DFT results

We ran r2SCAN meta-GGA on orthorhombic Ba2Au3Al5 [Ibam] and found that its elastic tensor component C44 is 45.2 GPa, its elastic tensor component C55 is 33.8 GPa and its elastic tensor component C66 is 41.1 GPa.
When orthorhombic PdCu3Al2 [Fddd] is calculated with r2SCAN meta-GGA, the wavelength of the dip in reflectivity is 520 nm and the dip reflectivity R_dip is 46 %.
When rhombohedral Y4S3 [R-3m] is calculated with r2SCAN+rVV10, the volume-normalised absorption cross-section of a small spherical particle in water over 400–700 nm is 48 μm²/μm³ and the volume-normalised absorption cross-section of a small spherical particle in water over 700–1350 nm is 4.8 μm²/μm³.
We ran r2SCAN meta-GGA on ScTi2Ni2 [P4/mbm] and found that its N(EF) is 0.85 per eV per atom.
We ran r2SCAN meta-GGA on tetragonal SrLa3Ge8 [P-4m2] and found that its distance between nearest germanium atoms is 2.46 Å, its minimum La–Ge interatomic distance is 3.31 Å and its minimum Sr–Ge interatomic distance is 3.38 Å.
When tetragonal BaAg3Si [P4/nmm] is calculated with r2SCAN meta-GGA, the unscreened intraband plasma energy is 4.16 eV, the smallest principal value of unscreened ħω_p is 3.32 eV, the total solar absorptance of an opaque surface is 46 %, the VLT (10 nm film) is 27 %, the energy width ΔE of the hyperbolic window is 0.00 eV and the mean imaginary dielectric constant ε₂ due to interband transitions at wavelengths of 800 to 2500 nm is 13.
We ran r2SCAN+rVV10 on monoclinic Ba3Al2S6 [C2/c] and found that its pressure coefficient of the band gap dE_g/dP is -66.1 meV/GPa, its calculated ∂Eg/∂(ln V) is 2.56 eV, its calculated logarithmic volume derivative of the minimum direct bandgap is 2.54 eV and its hydrostatic bulk modulus is 38.8 GPa.
We ran r2SCAN meta-GGA on tetragonal Ba2PtGa7 [P-4m2] and found that its number of electrons in occupied 4p states per Ga atom is 2.3 and its centre of gravity of the occupied Ga 4p states with respect to the Fermi energy is -3.21 eV.
When Y3Rh2Sn4 [C2/m] is calculated with r2SCAN meta-GGA, the average Bader volume of Y is 17.0 Å³, the average Bader volume of Rh is 22.2 Å³ and the average Bader volume of Sn is 29.0 Å³.
We ran r2SCAN meta-GGA on orthorhombic Cs2HPO3 [Pnma] and found that its VB1–VB2 splitting is 0.00 eV.
We ran r2SCAN+rVV10 on rhombohedral MgGeBr4 [R-3m] and found that its VB1–VB2 splitting is 1.17 eV.
We ran r2SCAN meta-GGA on NdSb5O12 [R-3m] and found that its minimum Sb–O interatomic distance is 1.98 Å and its minimum Nd–O interatomic distance is 2.66 Å.
When hexagonal CsNb6I11 [P6322] is calculated with r2SCAN+rVV10, the calculated VBM–CBM gap is 0.7 eV.
When orthorhombic Ca4AgZn3 [Pmm2] is calculated with r2SCAN meta-GGA, the elastic tensor component C44 is 15.4 GPa, the elastic tensor component C55 is 18.0 GPa and the elastic tensor component C66 is 23.9 GPa.
As measured, Rh3Bi2S2 (C2/m) has a Debye temperature of 209 K (low-temperature threefold monoclinic superstructure, single crystal, calorimetric, low-temperature specific heat). When monoclinic Rh3Bi2S2 [C2/m] is calculated with r2SCAN meta-GGA (remark: metallic, and in good metals electrons carry most of the heat), the Pugh's ductility index (B/G) is 2.48, the speed of longitudinal sound waves is 3.40 km/s, the transverse sound velocity is 1.74 km/s, the Debye-averaged speed of sound is 1.95 km/s, the Debye temperature is 213 K and the minimal lattice thermal conductivity (k_min) is 0.52 W/(m K).
When rhombohedral BaAg2Sn [R-3m] is calculated with r2SCAN meta-GGA, the number of electrons in occupied 5p states per Ba atom is 6.0, the centre of gravity of the occupied Ba 5p states with respect to the Fermi energy is -14.35 eV, the number of electrons in occupied 4d states per Ag atom is 9.9, the centre of gravity of the occupied Ag 4d states with respect to the Fermi energy is -5.22 eV, the number of electrons in occupied 5s states per Sn atom is 1.6 and the centre of gravity of the occupied Sn 5s states with respect to the Fermi energy is -7.59 eV.
When antifluorite Be2C is calculated with r2SCAN meta-GGA, the VB1–VB2 splitting is 0.00 eV.
We ran r2SCAN meta-GGA on orthorhombic TmPdSn [Pnma] (remark: 4f levels left out) and found that its calculated VBM–CBM gap is 0.0 eV.
We ran r2SCAN meta-GGA on Sr4IrGa3 [Pmm2] and found that its elastic tensor component C44 is 23.1 GPa, its elastic tensor component C55 is 17.7 GPa and its elastic tensor component C66 is 24.9 GPa.
We ran r2SCAN+U on monoclinic Sr3Sn2MoO9 [C2/m] and found that its effective mass of electrons along the crystallographic b axis is 0.93 m0 and its me* (19° from [101]) is 6.2 m0.
We ran r2SCAN meta-GGA on rhombohedral V3Cr3Sn2 [R32] and found that its electric field gradient (EFG) Vzz at vanadium nuclei is -2.36 ×10²¹ V/m², its η of the EFG at V is 0.37, its abs(CQ) for V is 2.97 MHz, its highest V NQR frequency is 0.627 MHz, its electric field gradient (EFG) Vzz at chromium nuclei is -1.43 ×10²¹ V/m² and its η of the EFG at Cr is 0.67.
When monoclinic Sc4CuAl [Cm] is calculated with r2SCAN meta-GGA, the average Bader volume of Sc is 16.9 Å³, the average Bader volume of Cu is 28.5 Å³ and the average Bader volume of Al is 30.3 Å³.
We ran r2SCAN+rVV10 on monoclinic NaLaCl4 [C2/c] and found that its hull distance is 26 meV atom⁻¹, its energy of cohesion is 4.37 eV per atom and its mass per unit volume is 3.25 g/cm^3.
We ran r2SCAN shifted to the HSE06 gap + spin-orbit coupling on rhombohedral K4BiSc3O8 [R-3m] and found that its refractive index perpendicular to the c axis at 589 nm is 2.11 and its nc(589 nm) is 1.97.
We ran r2SCAN shifted to the HSE06 gap on Ag(OH)F [P212121] and found that its refractive index na at 589 nm is 3.30, its real part of the refractive index for E ∥ b at 589 nm is 3.74 and its nc(589 nm) is 3.65.
When rhombohedral La4Mg3Al [R-3m] is calculated with r2SCAN meta-GGA, the volume is 30 Å³/atom.
We ran r2SCAN meta-GGA on TiW2AlC2 [P63/mmc] and found that its N(EF) is 0.45 per eV per atom.
When CuZnPdO4 [Imma] is calculated with r2SCAN meta-GGA, the volume is 11 Å³/atom.
When monoclinic Ni3Ru2Pt4 [C2/m] is calculated with r2SCAN meta-GGA, the DOS(EF) (with SOC) is 1.12 per eV per atom and the cohesive energy per atom with spin-orbit coupling (SOC) is 5.16 eV per atom.
We ran r2SCAN meta-GGA on recoil-free γ-ray resonance absorption by tin-119 in orthorhombic Au4In3Sn [Pmm2] and found that its δ(Sn) relative to CaSnO3 or SnO2 is 2.46 mm/s, its electric quadrupole splitting at the tin nucleus is -0.45 mm/s, its electric field gradient (EFG) Vzz at tin nuclei is 4.72 ×10²¹ V/m² and its η of the EFG at Sn is 0.96.
We ran r2SCAN meta-GGA on YNiCu2Ga [Imm2] and found that its number of electrons in occupied 4d states per Y atom is 2.1, its centre of gravity of the occupied Y 4d states with respect to the Fermi energy is -2.51 eV, its number of electrons in occupied 3d states per Ni atom is 8.9, its centre of gravity of the occupied Ni 3d states with respect to the Fermi energy is -1.86 eV, its number of electrons in occupied 3d states per Cu atom is 9.7 and its centre of gravity of the occupied Cu 3d states with respect to the Fermi energy is -3.30 eV.
We ran r2SCAN meta-GGA on Sr3Cu2Fe2O5S2 [I4/mmm] and found that its Pugh's ductility index (B/G) is 1.97, its speed of longitudinal sound waves is 5.76 km/s, its transverse sound velocity is 3.17 km/s, its Debye-averaged speed of sound is 3.53 km/s, its Debye temperature is 432 K and its minimal lattice thermal conductivity (k_min) is 1.1 W/(m K).